{"formula": "BaLi2S2", "sg": "P-3m1", "xc": "PET-OMAD-S+D3(BJ) (machine-learned potential)", "Voigt–Reuss–Hill shear modulus [GPa]": 27.18, "modulus of elasticity (Hill average) [GPa]": 67.49, "elastic stiffness coefficient c11 [GPa]": 69.49, "elastic stiffness coefficient c12 [GPa]": 22.83, "elastic stiffness coefficient c13 [GPa]": 29.54, "elastic stiffness coefficient c33 [GPa]": 95.69}
{"formula": "gallium nitride", "sg": "R-3m, rhombohedral", "xc": "DFT (PBEsol)", "Voigt–Reuss–Hill shear modulus [GPa]": 93.84, "modulus of elasticity (Hill average) [GPa]": 233.1, "elastic stiffness coefficient c11 [GPa]": 306.4, "elastic stiffness coefficient c12 [GPa]": 89.59, "elastic stiffness coefficient c13 [GPa]": 35.85, "measured": "GaN (P63mc): shear modulus = 118 GPa, Young's modulus = 323 GPa (single crystal, 298 K)"}
{"formula": "Al2 Ga1 H9", "sg": "P-3m1, trigonal", "xc": "PET-MAD-S 1.6 (machine-learned potential)", "Voigt–Reuss–Hill shear modulus [GPa]": 44.56, "modulus of elasticity (Hill average) [GPa]": 107.3, "elastic stiffness coefficient c11 [GPa]": 116.5, "elastic stiffness coefficient c12 [GPa]": 26.61, "elastic stiffness coefficient c13 [GPa]": 38.47, "elastic stiffness coefficient c33 [GPa]": 104.7}
{"formula": "Ca2 La1 O6 Ru1", "sg": "R-3, rhombohedral", "xc": "SevenNet-l3i5 (machine-learned potential)", "Voigt–Reuss–Hill shear modulus [GPa]": 52.21, "modulus of elasticity (Hill average) [GPa]": 136.3, "elastic stiffness coefficient c11 [GPa]": 216.0, "elastic stiffness coefficient c12 [GPa]": 100.1, "elastic stiffness coefficient c13 [GPa]": 67.95, "elastic stiffness coefficient c33 [GPa]": 166.6}
{"formula": "C1 Ta1 W1", "sg": "P3m1, trigonal", "xc": "SevenNet-l3i5 (machine-learned potential)", "Voigt–Reuss–Hill shear modulus [GPa]": 77.76, "modulus of elasticity (Hill average) [GPa]": 208.7, "elastic stiffness coefficient c11 [GPa]": 303.6, "elastic stiffness coefficient c12 [GPa]": 153.4, "elastic stiffness coefficient c13 [GPa]": 184.7, "elastic stiffness coefficient c33 [GPa]": 341.7}
{"formula": "Ga2 In1 P1 Sb2", "sg": "I-4m2, tetragonal", "xc": "r2SCAN meta-GGA", "Voigt–Reuss–Hill shear modulus [GPa]": 32.61, "modulus of elasticity (Hill average) [GPa]": 82.43, "elastic stiffness coefficient c11 [GPa]": 108.1, "elastic stiffness coefficient c12 [GPa]": 22.76, "elastic stiffness coefficient c13 [GPa]": 42.68}
{"formula": "LaGaBi2O6", "sg": "R3", "xc": "DFT (PBE)", "Voigt–Reuss–Hill shear modulus [GPa]": 34.07, "modulus of elasticity (Hill average) [GPa]": 90.93, "elastic stiffness coefficient c11 [GPa]": 181.3, "elastic stiffness coefficient c12 [GPa]": 113.5, "elastic stiffness coefficient c13 [GPa]": 62.41}
{"formula": "lead hafnate", "sg": "Pm-3m, cubic", "case": "constrained to the PbTiO₃ lattice", "xc": "PET-OMat-S (machine-learned potential)", "Voigt–Reuss–Hill shear modulus [GPa]": 113.4, "modulus of elasticity (Hill average) [GPa]": 300.3, "elastic stiffness coefficient c11 [GPa]": 551.6, "elastic stiffness coefficient c12 [GPa]": 151.3, "elastic stiffness coefficient c44 [GPa]": 76.03}
{"formula": "Ga2Al3BSb6", "sg": "P3m1", "xc": "PET-OMAD-S (machine-learned potential)", "Voigt–Reuss–Hill shear modulus [GPa]": 28.88, "modulus of elasticity (Hill average) [GPa]": 73.44, "elastic stiffness coefficient c11 [GPa]": 90.99, "elastic stiffness coefficient c12 [GPa]": 36.27, "elastic stiffness coefficient c13 [GPa]": 26.88, "elastic stiffness coefficient c33 [GPa]": 121.2}
{"formula": "Mg3CdO4", "sg": "Pm-3m", "xc": "DFT-LDA", "Voigt–Reuss–Hill shear modulus [GPa]": 95.81, "modulus of elasticity (Hill average) [GPa]": 241.6, "elastic stiffness coefficient c11 [GPa]": 281.7, "elastic stiffness coefficient c12 [GPa]": 111.5, "elastic stiffness coefficient c44 [GPa]": 103.7}
{"formula": "bismuth pentafluoride", "sg": "I4/m, tetragonal", "xc": "PBE+D3(BJ)", "Voigt–Reuss–Hill shear modulus [GPa]": 13.24, "modulus of elasticity (Hill average) [GPa]": 32.02, "elastic stiffness coefficient c11 [GPa]": 14.46, "elastic stiffness coefficient c12 [GPa]": 6.05, "elastic stiffness coefficient c13 [GPa]": 3.02}
{"formula": "indium arsenide", "xc": "GFN1-xTB (tight binding)", "Voigt–Reuss–Hill shear modulus [GPa]": 13.85, "modulus of elasticity (Hill average) [GPa]": 38.16, "elastic stiffness coefficient c11 [GPa]": 63.30, "elastic stiffness coefficient c12 [GPa]": 46.28, "elastic stiffness coefficient c44 [GPa]": 19.20, "Poisson's ratio (Voigt–Reuss–Hill average)": 0.378, "measured": "shear modulus = 29.5 GPa (isotropic average of measured elastic constants), Young's modulus = 76 GPa (polycrystal), C11 = 83.3 GPa, C12 = 45.26 GPa (zinc blende, 300 K), C44 = 39.6 GPa, Poisson's ratio = 0.28 (polycrystal)"}